At the SevenNet-l3i5 (machine-learned potential) level, orthorhombic Ru2AuAl3 in No. 65 shows a volume of 14.4 Å³ per atom. At the PET-OMAD-S+D3(BJ) (machine-learned potential) level, monoclinic GaPS2Se2 in No. 5 (remark: doubtful: it relaxed to a cell whose proportions differ from the given one's by over 8%) shows a volume of 21.8 Å³ per atom. At the sX-LDA level, tetragonal KHI2 in No. 140 shows a volume of 31.6 Å³ per atom. According to r2SCAN meta-GGA, monoclinic In2B2O4SeS in No. 8 has a volume of 17.6 Å³ per atom. At the DFT (PBEsol) level, MoO3 in P63 (-2.4% biaxial strain in the (10-10) plane) shows a volume of 11.7 Å³ per atom. In experiments on unstrained MoO3 (Pnma), the volume is 12.69 Å³/atom (diffraction). According to rev-vdW-DF2, Li2Tl2STe3 in C2 has a volume of 31.7 Å³ per atom. At the MS0 level, W3Ag in Pm-3m shows a volume of 15.6 Å³ per atom. At the r2SCAN meta-GGA level, hexagonal GaO in No. 186 shows a volume of 13.3 Å³ per atom. At the DFT (PBEsol) level, trigonal ordered Ge0.125Si0.875 in No. 156 ((10-10)-plane biaxial strain: -1.5%) shows a volume of 19.9 Å³ per atom. According to HSE06 hybrid DFT, orthorhombic AuIn in No. 62 has a volume of 21.3 Å³ per atom. According to HSE06 hybrid DFT, Mg3Cu2Pb in P4/mmm has a volume of 19.2 Å³ per atom. At the SG4 level, orthorhombic ZnYAl4 in No. 71 shows a volume of 18.4 Å³ per atom. According to HSE06 hybrid DFT, rhombohedral ordered Mg0.4Hg0.6Se0.6Te0.4 in No. 160 ((0001)-plane biaxial strain: -3%) has a volume of 29.6 Å³ per atom. According to r²SCAN+SOC, monoclinic Rb2AcBiS4 in No. 10 (pressurized to 4 GPa) has a volume of 28.5 Å³ per atom. According to r²SCAN+D3(BJ), monoclinic GaSbSeTe2 in No. 12 has a volume of 31.0 Å³ per atom. At the DFT (PBEsol) level, MgRh2ZnGa2 in P-3m1 shows a volume of 14.2 Å³ per atom.